* GdCo3Al2 (space group P6/mmm): DFT (r2SCAN) E_f -0.29 eV atom⁻¹
* TlCdVO4 (space group P63): DFT (r2SCAN) E_f -1.86 eV atom⁻¹
* EuSiZn (space group P63/mmc): DFT (PBE) E_f -0.53 eV atom⁻¹
* Ac2NiMnO6 (space group R-3): hybrid DFT (HSE06) E_f -2.68 eV atom⁻¹
* NiTeCl (space group P42/mmc): DFT (r2SCAN) E_f -0.54 eV atom⁻¹
* CoF5Rb2 (space group P4/mmm): r2SCAN+U E_f -2.67 eV atom⁻¹
* As2PSi3 (space group Amm2): DFT (r2SCAN) E_f -0.13 eV atom⁻¹
* ZnBeCl4 (space group I-4): DFT (PBE) E_f -1.32 eV atom⁻¹
* nickel orthotellurate (Ni3TeO6) (space group R3): r2SCAN+U E_f -1.26 eV atom⁻¹ [measured: formation enthalpy -1265 kJ/mol (powder, 298 K, transpiration vapour pressure)]
* CuAuI4 (space group P42/m): hybrid DFT (HSE06) E_f -0.19 eV atom⁻¹
* iron oxybromide (FeOBr) (space group I212121): DFT (PBE) E_f -0.90 eV atom⁻¹
* NaPSr (space group P63/mmc): DFT (r2SCAN) E_f -0.90 eV atom⁻¹
* CoV2O6 (space group P-1): r2SCAN+U E_f -2.11 eV atom⁻¹
* FeZrOF5 (space group Cmc21): DFT (PBE) E_f -2.92 eV atom⁻¹
* lithium metathioborate (LiBS2) (space group I-42d): r2SCAN+rVV10 E_f -0.93 eV atom⁻¹
* GeIrLiO4 (space group Imma): DFT (r2SCAN) E_f -1.47 eV atom⁻¹
* sodium hydroxide (NaOH) (space group Pnma): DFT (r2SCAN) E_f -1.42 eV atom⁻¹ [measured: NaOH (Cmcm): formation enthalpy -425.8 kJ/mol (298 K)]
* Na3SbO4 (space group P2/c), no spin: DFT (PBE) E_f -1.62 eV atom⁻¹ [measured: Na3SbO4 (phase not stated): formation enthalpy -346.4 kcal/mol]
* ordered NaMg0.5Zn0.5P (space group P-4m2): HSEsol E_f -0.60 eV atom⁻¹
* Al2B3Mn3O12 (space group Ia-3d): r2SCAN+U E_f -2.49 eV atom⁻¹
* barium yttrium ruthenate (Ba2YRuO6) (space group Fm-3m): r2SCAN+rVV10 E_f -2.82 eV atom⁻¹
* aluminum arsenate (AlAsO4) (space group I-4): DFT (r2SCAN) E_f -2.16 eV atom⁻¹ [measured: AlAsO4 (P3121): formation enthalpy -1431.1 kJ/mol (298.15 K)]
* Cu4Sc3Sn4 (space group P-43m): DFT (PBE) E_f -0.32 eV atom⁻¹
* BiAuSe2 (space group C2/m), no spin: r2SCAN+rVV10 E_f -0.14 eV atom⁻¹